Simulation summary

TiMo4Te6Se4 (P3m1) / vdW-DF-cx / atomic volume 23 A^3/atom
TaAg (P4/nmm) / PET-OMAD-S (machine-learned potential) / atomic volume 17 A^3/atom
MoSi3C4 (Cm), -1% uniaxial strain along [001] / DFT-PBE / atomic volume 11 A^3/atom
Ag2ClBr (P4/nmm) / PBE+D3 / atomic volume 23 A^3/atom
W2S3Te (P3m1) / PBE+D3(BJ) / atomic volume 19 A^3/atom
wurtzite MgTe (P63mc), at 3 GPa / PBE+SOC / atomic volume 32 A^3/atom [experiment: MgTe (P63mc) at ambient pressure: volume 32.42 Å³/atom (diffraction)]
PdCo3 (Fm-3m) / PET-OMat-S (machine-learned potential) / atomic volume 12 A^3/atom
IrAl3 (C2/m) / DFT-PBE / atomic volume 15 A^3/atom
Sc2Fe3Ga intermetallic (P63/mmc) / DFT-PBE / atomic volume 15 A^3/atom
Si5C4Ge (I-4), -0.5% biaxial strain in the (001) plane / rev-vdW-DF2 / atomic volume 12 A^3/atom
NbOS (Cmmm), at 6 GPa / DFT-PBE / atomic volume 15 A^3/atom
Cu2O (copper oxide) (Pn-3m), +1.5% biaxial strain in the (001) plane / PET-OMAD-S+D3(BJ) (machine-learned potential) / atomic volume 12 A^3/atom [experiment: unstrained Cu2O (Pn-3m): volume 12.96 Å³/atom (diffraction)]
MgSn2Cd2S5 (magnesium tin cadmium sulfide) (Imm2), -0.8% biaxial strain in the (010) plane / PET-OMat-S (machine-learned potential) / atomic volume 22 A^3/atom
TiV2NbO8 (titanium vanadium niobium oxide) (Cmm2) / DFT-PBE / atomic volume 11 A^3/atom
CdZnAl4O8 (F-43m) / optB88-vdW / atomic volume 10 A^3/atom
Al2AsSb (P-4m2) / SCAN / atomic volume 26 A^3/atom
PbSi3C4 (Pmm2) / r2SCAN+D3(BJ) / atomic volume 12 A^3/atom
InAl4Sb5 (indium aluminum antimonide) (R3m), at 3 GPa / r2SCAN+rVV10 / atomic volume 29 A^3/atom
In3Al3N5P (P3m1), +1.5% biaxial strain in the (0001) plane / DFT-r2SCAN / atomic volume 15 A^3/atom
YScInN3 (yttrium scandium indium nitride) (I4mm) / SCAN / atomic volume 13 A^3/atom
B20 OsSi / DFT-PBEsol / atomic volume 13 A^3/atom [experiment: volume 13.22 Å³/atom (diffraction)]
SrGaNO2 (P4/mmm) / AM05 / atomic volume 12 A^3/atom
La2YScO6 (lanthanum yttrium scandium oxide) (P4/mmm), at 3 GPa / DFT-PBEsol / atomic volume 14 A^3/atom
InGaN2 (Cm), +1% uniaxial strain along [010] / GFN1-xTB (tight binding) / atomic volume 15 A^3/atom
MnFe2Pt3 intermetallic (P2/m) / DFT-PBE / atomic volume 14 A^3/atom
TaMoS2Se2 (P3m1), at 3 GPa / PBE+D3(BJ) / atomic volume 18 A^3/atom
ZrPtSe4 (zirconium platinum selenide) (P2/m) / PBE+D3(BJ) / atomic volume 22 A^3/atom
Nb2Se3 (P21/m) / PET-OMAD-S (machine-learned potential) / atomic volume 20 A^3/atom [experiment: volume 20.02 Å³/atom (diffraction)]
SrSnO3 (strontium tin oxide) (Imma), -1.5% biaxial strain in the (001) plane / PBE+D3(BJ) / atomic volume 14 A^3/atom [experiment: unstrained SrSnO3 (Pnma): volume 13.13 Å³/atom (diffraction)]
Hf5CN4 (R-3m) / PET-OMAD-S (machine-learned potential) / atomic volume 12 A^3/atom
WMo2S4Se2 (P3m1), +1.5% uniaxial strain along [1-100] / rev-vdW-DF2 / atomic volume 19 A^3/atom
AgAl intermetallic (P-6m2), +1.6% biaxial strain in the (0001) plane / PET-MAD-S 1.6 (machine-learned potential) / atomic volume 17 A^3/atom [experiment: unstrained AgAl (R-3m): volume 17.18 Å³/atom (diffraction)]